Simulation summary

According to r²SCAN, Cu substituting for Si in Co2ZrSi2 (I4/mmm) (1 in 10) has a lattice parameter a of 3.732 Å, a c-axis length of 9.563 Å, an average bond length at the dopant site (5 nearest neighbors) of 2.322 Å and a change in average atomic volume of 0.285 %. At the MACE-MPA-0 (machine-learned potential) level, Fe2Co4Si3Ge (Pmm2, no. 25) shows a volume per atom of 12.1 Å3/atom. According to GGA-PBEsol, C substituting for P (C_P) in B4N3P (Amm2, no. 38) (1 in 8) has a substitution energy E_sub of -2.95 eV. At the MACE-MPA-0 (machine-learned potential) level, Hg substituting for Ga (Hg_Ga) (next to 2 Ca, 8 Ga and 2 Ir) in CaIrGa4 (Pmma, no. 51) (1 in 16) shows a substitution energy E_sub of 0.49 eV. At the GGA-PBEsol level, the (100) surface plane of AgIn2PSe2 (I-4m2, no. 119) (6.3 Å film) shows a γ_surf of 0.54 J m⁻². According to rev-vdW-DF2, TaPd2Cu (I4/mmm) has a volume per atom of 14.7 Å3/atom. According to BEEF-vdW, the (100) surface plane of PdAu4Ag3 (I4/mmm, no. 139) (10.1 Å film) has a density of states N(E) averaged over approximately EF ± 0.2 eV of 0.257 states/eV per atom. According to GGA-PBEsol, LaAlTa2O8 (Cm, no. 8) has an incompressibility of 107 GPa. According to MACE-MPA-0 (machine-learned potential), a neutral missing Sr atom (v_Sr) in Sr3InO (Pm-3m, no. 221) (40-atom cell, from the pure elements) has a formation energy E_f of 1.47 eV. According to rVV10, Au substituting for Mg (Au_Mg) (site 2 of 2) in Mg3Zn5O8 (Fmm2, no. 42) (1 in 6) has a total spin moment ms of the cell of 0.926 μB and a largest local magnetic moment (spin contribution) of 0.408 μB. According to GGA-PBEsol, the (110) surface plane of ScInZnSe3 (Cmcm, no. 63) (11.2 Å film) has an ionization potential (IP) of 5.16 eV. According to rVV10, a sheet of InGeTe3 (P-31m) (1 layer) has an ionization potential (IP) of 5.37 eV. According to r²SCAN, the (11-20) surface of CoNi3Cu4 (R3m) (3.7 Å film) has a γ_surf of 2.15 J m⁻². According to HSE06, a sheet of SrPbZn2O2S2 (P3m1) (1 layer) (remark: doubtful) has an ionization potential (IP) of 7.59 eV. At the SG4 level, Ge substituting for As (Ge_As) in Sn2AsTe (R3m, no. 160) (1 in 7) (remark: doubtful: it includes the strain energy of another functional's geometry) shows a substitution energy E_sub of 0.08 eV. At the GGA-PBEsol level, a neutral missing Fe atom (v_Fe) in C15 LaFe2 (Fd-3m, no. 227) (24-atom cell) shows a density of states N(E) averaged over approximately EF ± 0.4 eV of 1.158 states/eV per atom, a spin polarization P close to the Fermi level of -45.10 %, a total spin moment ms of the cell of 24.13 μB and a largest local magnetic moment (spin contribution) of 1.951 μB. According to r2SCAN-L, Cr substituting for Mo (Cr_Mo) in La2MoO6 (P2_1/c, no. 14) (1 in 4) has a calculated largest spacing between adjacent energy levels near the Fermi level of 1.261 eV and a calculated HOMO-LUMO energy gap ΔEHL of 1.081 eV. Measurements on undoped La2MoO6 (I-42m) find a band gap of 3.65 eV (powder, absorption edge from reflection spectrum). At the r²SCAN level, Mn2FeSn (Cmcm, no. 63) (remark: doubtful: it includes the strain energy of another functional's geometry) shows an enthalpy of mixing ΔH_mix from the P63/mmc end members Mn3Sn and Fe3Sn of -9.188 meV per atom. At the HSE06 level, Sb substituting for Pb (Sb_Pb) (9-fold site) in Sr5Pb3F (Fmmm, no. 69) (1 in 12) shows a density of states N(E) averaged over approximately EF ± 0.4 eV of 0.436 states/eV per atom. According to HISS, Co3Ga2SnGe (C2/c, no. 15) has a calculated band-gap energy of 0.00 eV. According to GAM, NbMo7 (P4/mmm) has a density of states N(E) averaged over approximately EF ± 0.4 eV of 0.538 states/eV per atom. According to r2SCAN+SOC, a neutral Cu self-interstitial (Cu_i) in Ca6Au5Cu (Cmmm, no. 65) (36-atom cell) has a density of states N(E) averaged over approximately EF ± 0.4 eV of 0.543 states/eV per atom. At the HSEsol level, the (001) surface plane of Pd8AgZn2 (Immm, no. 71) (11.9 Å film) shows a density of states N(E) averaged over approximately EF ± 0.2 eV of 0.420 states/eV per atom. According to r²SCAN, Rh substituting for Al (Rh_Al) in chalcopyrite silver aluminum sulfide (I-42d, no. 122) (1 in 8) has a total spin moment ms of the cell of 2 μB and a largest local magnetic moment (spin contribution) of 1.147 μB.